LiCu4PAs2 [P4/mmm], at 4 GPa by PET-OMAD-S (machine-learned potential) -> atomic volume 17.5 A^3/atom
Hg₂Co₂OF₆ [No. 141] by PBE+U -> atomic volume 13.6 A^3/atom
NaMnO₂ (sodium manganese oxide) [No. 2], +0.5% [001] uniaxial strain by DFT-r2SCAN -> net magnetic moment μ 0.00 μB/atom
A15 Nb₃Ge by DFT-PBEsol -> atomic volume 16.6 A^3/atom; vs measured: volume = 17.25 Å³/atom (diffraction)
CoI₂ (cobalt iodide) [No. 164], at 1 GPa by DFT (LDA) -> density of electronic states g(E) within roughly 0.2 eV on either side of the Fermi level 0.761 states/eV per atom, Fermi velocity averaged over the Fermi surface 2.972 10⁵ m/s, spin polarization P close to the Fermi level 66.30 %, largest on-site spin moment 0.786 Bohr magnetons
SnSi7 [Amm2] by DFT-r2SCAN -> E_f 0.09 eV/atom
CdGe2HfO5 [P3m1] by DFT (LDA) (remark: doubtful: the gap is so narrow that the bands may be crossed or inverted) -> calculated energy gap 0.11 eV
IrSi₂ (iridium silicide) [No. 225] by WC -> density of electronic states g(E) within roughly 0.2 eV on either side of the Fermi level 0.346 states/eV per atom, Fermi velocity averaged over the Fermi surface 8.128 10⁵ m/s